DFT results

When Mg$_3$NiO$_4$ (No. 221) (gap: HSE06, wavelength: 589, thickness: 500) is calculated with r2SCAN+U with independent particles and HSE06's gap, at long wavelengths, the independent-particle refractive index in the long-wavelength limit is 1.82 and the Δn(ω→0) in the IPA is 0.000. When In$_2$VTe$_4$ (No. 164) is calculated with derived from the RPA on the spins' coupling (on r2SCAN+U's orbitals) (remark: too small to rank the orders), the RPA stabilisation of the most favourable antiparallel state with respect to the ferromagnet is 0.3 meV per magnetic atom. When YCoC (P42/mmc) is calculated with r²SCAN, the total magnetic moment per atom is 0.00 μ_B/atom. We ran r²SCAN on Ca5Si3 (I4/mcm) and found that its shear strain at peak stress is 25 % and its (001)[100] ideal shear strength is 4.78 GPa. We ran r2SCAN+rVV10 on NaCaP (F-43m) and found that its average volume per atom is 25.5 Å3/atom. We ran the RPA on the volume (on r2SCAN's orbitals) on InAlO$_3$ (No. 194) and found that its RPA atomic volume is 10.92 Å3/atom. When vasilite (Pd$_{16}$S$_7$) is calculated with r²SCAN, the total magnetic moment per atom is 0.00 μ_B/atom. When Sr3Al2O6 (P21/c) is calculated with diffusion Monte Carlo on cohesion (with LDA's fixed nodes), the diffusion Monte Carlo cohesive energy is 5.74 eV per atom. We ran HSE06 on Sr5B4TeO14 (P4/mnc) and found that its theoretical direct gap E$_g$^dir is 4.84 eV. When Sn$_3$Se$_4$ (No. 166) is calculated with the RPA on formation and cohesion (on r2SCAN's orbitals), the cohesive energy in the random-phase approximation is 3.17 eV per atom. When AsSCl (No. 14) is calculated with r2SCAN+rVV10, the formation enthalpy is -0.49 eV per atom. We ran r²SCAN on ZrCoGa (No. 189) and found that its formation enthalpy is -0.53 eV per atom. We ran r²SCAN on zinc-blende ZnTe and found that its average volume per atom is 28.6 Å3/atom. As measured, ZnTe (F-43m) has a volume of 28.22 Å³/atom (diffraction). When Ni$_4$Ta$_2$O$_9$ (No. 60) is calculated with r²SCAN, the average volume per atom is 10.5 Å3/atom. When YFe$_5$B$_2$ (No. 71) is calculated with r²SCAN, the maximum local magnetic moment is 2.36 μB, the μ$_{0M}$ is 1.31 T, the magnitude of the spin polarization at the Fermi level is 6 % and the energy of the lowest non-ferromagnetic order relative to the ferromagnetic state is 131 meV per magnetic atom. When rock-salt ScAs (No. 225) is calculated with r²SCAN, the formation enthalpy is -1.59 eV per atom. As measured, it has a formation enthalpy of -272.7 kJ/mol (NaCl type, 298 K).